Calculated properties

[PBE] LaPd2Cu (space group Cmcm): atomic volume = 19.3 A^3/atom
[r2SCAN] trigonal Sc4Li2K4S9 (space group P3m1), no spin: atomic volume = 22.2 A^3/atom
[r2SCAN] orthorhombic Cr2CuSe3Br (space group Ima2): calculated energy band gap = 0.50 eV
[r2SCAN] tetragonal Zn4Pt2Ir3Mg (space group P4/mmm): G = 84 GPa, Young's modulus = 220 GPa
[r2SCAN] trigonal Ga2Ru3W (space group P-3m1): net magnetization = 0.00 μB per atom
[r2SCAN+rVV10] tetragonal NiLaSrO4 (space group I4mm): atomic volume = 12.8 A^3/atom
[r2SCAN+rVV10] Co2O2(SO4)·3H2O (space group P1), no spin: atomic volume = 9.2 A^3/atom
[r2SCAN] orthorhombic AuCsO2 (space group Cmcm): crystallographic density Dx = 6.12 g/cm^3, decomposition energy ΔEd (compound minus competing phases) = 25 meV/atom, cohesive energy Ec = 3.29 eV per atom
[r2SCAN] hexagonal AuScSi (space group P-6m2): G = 74 GPa, Young's modulus = 185 GPa
[r2SCAN] tetragonal MnLiP (space group P4/nmm): crystallographic density Dx = 3.26 g/cm^3, decomposition energy ΔEd (compound minus competing phases) = 8 meV/atom, cohesive energy Ec = 3.49 eV per atom; vs observed: density = 3.05 g/cm³ (MnLiP type, measured density)
[r2SCAN+U] monoclinic NiCsO2 (space group C2/c): site magnetic moment (max.) = 1.75 Bohr magnetons, saturation magnetisation μ_0M_s = 0.00 T, energy of the lowest non-ferromagnetic order relative to the ferromagnetic state = -63 meV per magnetic atom
[r2SCAN] tetragonal Ni5FeMn4 (space group P4/m): net magnetization = 2.30 μB per atom
[r2SCAN] monoclinic triiron tetraselenide (space group C2/m): atomic volume = 20.6 A^3/atom; vs observed: volume = 17.70 Å³/atom (diffraction)
[HSEsol] Mg3CdS4 (space group Pm-3m): atomic volume = 18.0 A^3/atom
[derived from diffusion Monte Carlo on cohesion (with LDA's fixed nodes, against r2SCAN+rVV10)] tetragonal bromine(V) fluoride (space group I4): downward DMC correction to the cohesive energy = 0.26 eV per atom
[r2SCAN+U] Mg2NiIrO6 (space group R3): crystallographic density Dx = 6.39 g/cm^3, decomposition energy ΔEd (compound minus competing phases) = 28 meV/atom
[r2SCAN+rVV10] RbTlBr4 (space group I41/a): E_f = -1.08 eV per atom
[HSE06] tetragonal dipotassium hexachlororhenate (space group P4/mmm): net magnetization = 0.33 μB per atom
[r2SCAN] CrVAsO6 (space group C2): net magnetization = 0.00 μB per atom
[r2SCAN] hexagonal Eu2CaH6 (space group P-62m): atomic volume = 12.7 A^3/atom
[r2SCAN] orthorhombic Ni3Co2V4Si3 (space group Amm2): crystallographic density Dx = 6.89 g/cm^3, decomposition energy ΔEd (compound minus competing phases) = 31 meV/atom, cohesive energy Ec = 5.15 eV per atom, electronic DOS g(EF) = 0.46 per eV per atom
[r2SCANh] kyawthuite (BiSbO4) (space group C2/c): calculated energy band gap = 3.76 eV
[r2SCAN+D4] monoclinic NH4SbCl6 (space group C2/c): calculated lowest direct bandgap = 2.51 eV
[rev-vdW-DF2] orthorhombic Th2SeS3 (space group Pmc21): decomposition energy ΔEd (compound minus competing phases) = 7 meV/atom